Q: What does PBE0 give for holmium manganite (P6_3cm, No. 185)?
A: The G (polycrystalline average) is 82.7 GPa, the E_iso is 214 GPa, the isotropic Poisson's ratio is 0.296, the c11 is 242 GPa, the c12 is 117 GPa and the c13 is 134 GPa.

Task: estimate the r2SCANh result for antiferroelectric orthorhombic lead hafnium oxide.
Answer: c33 265 GPa, c44 80.2 GPa and c66 86.7 GPa

Task: estimate the GGA-PBE result for metallic silver (Fm-3m, No. 225).
Answer: G (polycrystalline average) 27.4 GPa, E_iso 74.7 GPa, isotropic Poisson's ratio 0.363, c11 111 GPa, c12 81.3 GPa and c13 81.3 GPa
Experiment gives Ag (Fm-3m) a shear modulus of 28 GPa (fcc), a Young's modulus of 82.7 GPa (293 K, isotropic aggregate), a Poisson's ratio of 0.37 (fcc), a C11 of 122 GPa (cubic, single crystal, 298 K, adiabatic) and a C12 of 91.5 GPa (single crystal, 293 K, ultrasonic).

Q: What does vdW-DF3-opt2 give for dicopper tin trisulfide (Cc, No. 9)?
A: The volume per atom is 20.1 A^3/atom.
As measured, it has a volume of 20.06 Å³/atom (293 K, diffraction).

Q: What does revPBE give for NaB15 (Imma, No. 74)?
A: The unit-cell parameter a is 5.876 Å, the lattice constant b is 10.349 Å and the lattice parameter c is 8.462 Å.
In the lab, it shows a = 5.847, b = 10.298, c = 8.415 Å (diffraction, on the paper's own axes).

Task: estimate the rev-vdW-DF2 result for kagome-staircase nickel orthovanadate.
Answer: calculated VBM–CBM gap 0.85 eV
Experimentally, Ni3V2O8 (Cmce) has a band gap of 2.29 eV (Kagome staircase, single crystal, 300 K, optical absorption).

Task: estimate the MS2 result for CsTmZnTe3 (Cmcm, No. 63).
Answer: heat of formation -1.11 eV/atom

Task: estimate the BLYP result for ruthenium oxide (P4_2/mnm, No. 136).
Answer: Ru spin moment 0.00 μ_B

Task: estimate the revPBE result for thiospinel zinc thiochromite.
Answer: c33 124 GPa, c44 44.6 GPa and c66 44.6 GPa

Q: What does revTPSS give for rock-salt ytterbium(II) selenide?
A: The volume per atom is 23.9 A^3/atom.
In the lab, it shows a volume of 26.09 Å³/atom (diffraction).

Task: estimate the r2SCAN+rVV10 result for Cs2PdSe8 (I4_1/acd, No. 142).
Answer: unit-cell parameter a 15.015 Å and lattice parameter c 12.819 Å

Task: estimate the r2SCAN+D3 result for molybdenum(II) iodide (Cmce, No. 64).
Answer: unit-cell parameter a 15.855 Å, lattice constant b 12.643 Å and lattice parameter c 12.637 Å
Experiment gives MoI2 (Cmce) a = 15.803, b = 12.562, c = 12.562 Å (diffraction, on the paper's own axes).

Q: What does GGA-PBEsol give for Be3Mn4Si3O12S (P-43n, No. 218) (remark: in its own antiferromagnetic order)?
A: The magnetization M is 0.00 μ_B/atom.

Q: What does BEEF-vdW give for Mn3Al2Si3O12 (Ia-3d, No. 230)?
A: The heat of formation is -2.48 eV/atom.
Experiment gives it a formation enthalpy of -2.9505 eV/atom (spessartine, 298 K).

Q: What does BEEF-vdW give for hexagonal dipraseodymium trioxide?
A: The volume per atom is 16.4 A^3/atom.
As measured, Pr2O3 (P321) has a volume of 15.40 Å³/atom (diffraction).

Q: What does BEEF-vdW give for shandite-type Co3Sn2S2?
A: The volume per atom is 16.1 A^3/atom.
In the lab, it shows a volume of 15.54 Å³/atom (diffraction).

Q: What does MS2 give for YbAgGe (P-62m, No. 189)?
A: The Yb spin moment is 0.43 μ_B.
When it is measured, the ordered moment is 1.62 μB (for Yb, neutron diffraction).

Task: estimate the vdW-DF2 result for Ag2GeS3 (Cmc21).
Answer: unit-cell parameter a 12.345 Å, lattice constant b 7.303 Å and lattice parameter c 6.759 Å
Measurements on it find a = 11.79, b = 7.075, c = 6.342 Å (powder XRD refinement, on the paper's own axes).

Task: estimate the GGA-PBEsol result for orthorhombic potassium tetrathioantimonate (remark: the highest polar mode's).
Answer: TO phonon frequency at Γ 366 cm⁻¹

Task: estimate the LDA result for europium titanium oxide (Pm-3m, No. 221).
Answer: G (polycrystalline average) 114 GPa, E_iso 290 GPa, isotropic Poisson's ratio 0.271, c11 403 GPa, c12 115 GPa and c13 115 GPa
When EuTiO3 (Pm-3m) is measured, the Young's modulus is 280 GPa (from the resonant ultrasound elastic moduli of Li et al.), the C11 is 307.2 GPa (cubic perovskite, single crystal, 288 K, resonant ultrasound spectroscopy) and the C12 is 107.1 GPa (at 288 K, by resonant ultrasound spectroscopy, on a single crystal).

Q: What does vdW-DF3-opt2 give for Li3NiCoMnO6 (C2, No. 5)?
A: The magnetization M is 0.08 μ_B/atom.

Task: estimate the r2SCANh result for titanite-type CaSi2O5 (C2/c).
Answer: c33 390 GPa, c44 30.0 GPa and c66 99.6 GPa

Q: What does GGA-PBE give for TiAu2 (I4/mmm)?
A: The unit-cell parameter a is 3.464 Å and the lattice parameter c is 8.606 Å.
As measured, it has a = 3.43 Å.

Task: estimate the RPBE result for copper indium ditelluride (I-42d, No. 122).
Answer: bulk modulus K 37 GPa
Experimentally, CuInTe2 (I-42d) has a bulk modulus of 45 GPa (at room temperature).